yttrium tantalate (space group P2_1) by PBEsol → formation energy -3.3 eV/atom [expt.: YTaO4 (M' monoclinic, P2/c): formation enthalpy = -3.571 eV/atom (powder, 298 K, oxide melt solution calorimetry with literature oxide enthalpies)]
GeSiO4 (space group Cmmm) by vdW-DF-cx → formation energy -2.2 eV/atom
ScTaInC (space group P-6m2) by PET-OMAD-S (machine-learned potential) → formation energy -0.6 eV/atom
L12 Pd3Sn (space group Pm-3m) by RPBE → formation energy -0.5 eV/atom
InCu3O2 (space group P2) by MACE-MPA-0+D3(BJ) (machine-learned potential) → formation energy -0.5 eV/atom
AgPS3 (space group C2/m) by PBE+D3(BJ) (remark: doubtful: it includes the strain energy of another functional's geometry) → formation energy -0.2 eV/atom
delafossite YCuO2 (space group R-3m) by PBEsol → formation energy -2.4 eV/atom
In4Ga2TeSe5 (space group Cm), two-dimensional structure, 1L by r²SCAN+rVV10 (remark: doubtful: it includes the strain energy of another functional's geometry) → formation energy -0.5 eV/atom
alpha-tin monoxide by SevenNet-l3i5 (machine-learned potential) (remark: doubtful: it includes the strain energy of another functional's geometry) → formation energy -1.3 eV/atom [expt.: formation enthalpy = -68.4 kcal/mol (single crystal, 298 K)]
Cu3TaSe3S (space group R3m) by PBE → formation energy -0.5 eV/atom
Sb2NbVO10 (space group Pm) by PBEsol → formation energy -1.8 eV/atom
SnGeSc4Te8 (space group C222) by WC → formation energy -0.8 eV/atom
PbSn3O4 (space group Pmm2), two-dimensional structure, 1L by MACE-MPA-0+D3(BJ) (machine-learned potential) → formation energy -1.3 eV/atom
monoclinic bismuth oxide by PBEsol → formation energy -1.3 eV/atom [expt.: formation enthalpy = -1.196 eV/atom (298 K)]
TiBr2Cl2 (space group P2) by PET-MAD-S 1.6+D3(BJ) (machine-learned potential) → formation energy -1.7 eV/atom
Hf4Sn3 (space group P6/mmm) by PET-OMat-S (machine-learned potential) → formation energy -0.1 eV/atom
BiSbTe3 (space group P2/m) by r²SCAN+D4 (remark: doubtful: it includes the strain energy of another functional's geometry) → formation energy -0.2 eV/atom
Zr2Ti2Te7Se, two-dimensional structure by PBEsol → formation energy -0.8 eV/atom
corundum-type Ti2O3 (space group R-3c) by PBEsol → formation energy -3.0 eV/atom [expt.: formation enthalpy = -1520 kJ/mol, or -3.15 eV/atom (α, 298 K)]
SnGeSb2Te5 (space group Cm) by PBE → formation energy -0.1 eV/atom
Ti2NbCN2 (space group Immm) by SevenNet-l3i5 (machine-learned potential) → formation energy -1.3 eV/atom
GaAl3B2As6 (space group Cm) by PBE+D3(BJ)+SOC (remark: doubtful: it includes the strain energy of another functional's geometry) → formation energy -0.1 eV/atom
Mg4CdS5 (space group I-4m2) by PBEsol → formation energy -1.3 eV/atom
Ga2TeS (space group R3m), sheet, 1 layer by rev-vdW-DF2 → formation energy -0.4 eV/atom